[HSE06] Sr2FePdO6 in R-3: calculated band gap E_g = 0.0 eV
[DD-r²SCANH with spin-orbit coupling] RbNaPbO3 in Cmcm: calculated band gap E_g = 3.7 eV
[HSE06] β-calcium nitride: calculated band gap E_g = 1.7 eV [expt.: Ca3N2 (α, anti-bixbyite, Ia-3): band gap 1.55 eV]
[r2SCAN] SnCdCu2Se3S in Cm, monoclinic: calculated band gap E_g = 0.1 eV
[HSE06+D3] zincblende cadmium selenide: calculated band gap E_g = 1.6 eV [expt.: band gap 1.7 eV (sphalerite, 300 K, direct)]
[HSE06] Sr2Rh2Al in C2/c: calculated band gap E_g = 0.0 eV
[HSE06] Ca(OH)2 (calcium hydroxide) in P2_1/c, monoclinic: calculated band gap E_g = 6.4 eV
[HSE06] RbSrCl3 in R-3: calculated band gap E_g = 6.6 eV
[HSE06] ScGaTe3 in Cmc21: calculated band gap E_g = 0.9 eV
[HSE06] SbHPOBr3F6 in Pnma: calculated band gap E_g = 5.1 eV
[r²SCANh] mullite-type PbAlO4B: calculated band gap E_g = 4.1 eV
[r2SCAN] GdLa3O in P4/mmm, tetragonal: calculated band gap E_g = 0.0 eV
[HSE06] Zn3K2F8 in C2/m, monoclinic: calculated band gap E_g = 6.7 eV
[DD-RSH-CAM with spin-orbit coupling] ordered CdGe0.5Si0.5P2 in I-4, tetragonal: calculated band gap E_g = 2.1 eV
[r2SCAN] Mo2NbO6 in P4_2/mnm, tetragonal: calculated band gap E_g = 0.0 eV
[HSE06] chalcopyrite BeSiAs2: calculated band gap E_g = 1.7 eV
[r2SCAN] Pb2BaCl6 in P-31m, trigonal: calculated band gap E_g = 4.1 eV
[HSE06] AlSe2H in Pca2_1, orthorhombic: calculated band gap E_g = 3.5 eV
[GW (G0W0@HSE06)] Cd4ZnS5 in I-4: calculated band gap E_g = 2.8 eV
[HSE06] Zn2CaP2 in P-3m1, trigonal: calculated band gap E_g = 1.5 eV
[r²SCAN+rVV10] Mg4O5H2 in P-3m1, trigonal: calculated band gap E_g = 5.2 eV
[HSE06] Ag3Sm2RbSe5 in Cmcm, orthorhombic (remark: 4f levels left out): calculated band gap E_g = 2.0 eV
[HSE06] rhombohedral aluminum carbide in R-3m, rhombohedral: calculated band gap E_g = 2.1 eV [expt.: band gap 2.3 eV (single crystal, optical absorption)]
[HSE06] Bi4Hg3Sb2 in P-1, triclinic: calculated band gap E_g = 0.0 eV